Simulation summary

Task: estimate the r2SCAN+rVV10 result for Li2AuBi (Cmcm, No. 63).
Answer: ΔHf -0.43 eV atom⁻¹

Task: estimate the r²SCAN result for rubidium tetrafluoroborate (F-43m, No. 216).
Answer: ΔHf -3.16 eV atom⁻¹
When RbBF4 (Pnma) is measured, the formation enthalpy is -1880 kJ/mol (298.15 K, National Bureau of Standards critical evaluation of thermochemical measurements).

Q: What does r2SCAN+rVV10 give for Cu2ZnO4 (Fd-3m, No. 227)?
A: The ΔHf is -0.98 eV atom⁻¹.

Q: What does r2SCAN+U give for Cu2MnO5 (Cc, No. 9)?
A: The ΔHf is -1.05 eV atom⁻¹.

Q: What does r²SCAN give for Rb2KYF6 (Fm-3m)?
A: The ΔHf is -3.55 eV atom⁻¹.

Q: What does r2SCAN+U give for Li5Mo6O12 (P-1, No. 2)?
A: The ΔHf is -2.02 eV atom⁻¹.

Q: What does GGA-PBE give for K2PdBi2 (Cmcm, No. 63)?
A: The ΔHf is -0.32 eV atom⁻¹.

Q: What does r²SCAN give for LaMnNi3Pd (P63/mmc, No. 194)?
A: The ΔHf is -0.29 eV atom⁻¹.

Q: What does GGA-PBE give for HoFe4Ge2 (Pnnm)?
A: The ΔHf is -0.33 eV atom⁻¹.

Task: estimate the GGA-PBE result for VOs (Pm-3m, No. 221) (no spin).
Answer: ΔHf -0.23 eV atom⁻¹

Q: What does r2SCANh give for CsLuO2 (I-42d, No. 122)?
A: The ΔHf is -2.84 eV atom⁻¹.

Q: What does r2SCAN+rVV10 give for Cu2BeSiTe4 (I-4)?
A: The ΔHf is -0.19 eV atom⁻¹.